compound  space group  experiment  method  result
triclinic K4SnO4 (potassium orthostannate)  P-1, triclinic  volume = 19.83 Å³/atom (diffraction)  DFT-PBE  average volume per atom 21.0 Å^3/atom
cubic Ba2PdTeO6  Fm-3m, cubic  -  hybrid DFT (HSE06)  calculated smallest direct gap 1.74 eV; ρ_calc 7.10 g/cm3
orthorhombic Ca2CdAs2  Cmc21, orthorhombic  -  hybrid DFT (HSE06)  E_form -1.04 eV atom⁻¹
orthorhombic RbKMnBr5  Pmmm, orthorhombic  -  r2SCAN+U  E_form -1.45 eV atom⁻¹
tetragonal Ba3MnAsF5  P4/nmm, tetragonal  -  r2SCAN+U  calculated band gap 1.75 eV
monoclinic HSBr  P21, monoclinic  -  r2SCAN+D4  average volume per atom 20.8 Å^3/atom
tetragonal MgBeTe2  I-42d, tetragonal  -  an optimally tuned hybrid (PBE-based, with a spin-orbit correction)  calculated Eg^dir − Eg (optimally tuned hybrid) 0.00 eV
monoclinic MgBeP2  C2, monoclinic  -  LAK  average volume per atom 15.7 Å^3/atom
tetragonal Ba2Mn4As2Te3  I4/mmm, tetragonal  -  r2SCAN+rVV10  average volume per atom 27.5 Å^3/atom
tetragonal NaLiAl2Te4  I-42m, tetragonal  -  HSEsol  calculated band gap 2.10 eV
tetragonal ThFe2Si2  I4/mmm, tetragonal  -  DFT (r2SCAN)  ρ_calc 8.08 g/cm3; E_hull (compound itself excluded from the hull) -41 meV per atom; energy of cohesion 5.46 eV atom⁻¹; density of states at the Fermi level 0.48 per eV per atom
tetragonal CuBS2  P-4m2, tetragonal  -  DFT (r2SCAN)  ρ_calc 4.08 g/cm3; energy of cohesion 4.35 eV atom⁻¹
BiRhTe  Pca21  -  DFT-PBE  calculated band gap 0.00 eV
LaZnGa  P63mc  -  DFT-PBE  calculated band gap 0.00 eV
Hg6Si3Te11  P1  -  DFT (r2SCAN)  average volume per atom 34.4 Å^3/atom
SrCd3O4  Pm-3m  -  hybrid DFT (HSE06)  calculated smallest direct gap 1.68 eV; ρ_calc 7.25 g/cm3; E_hull (compound itself excluded from the hull) 41 meV per atom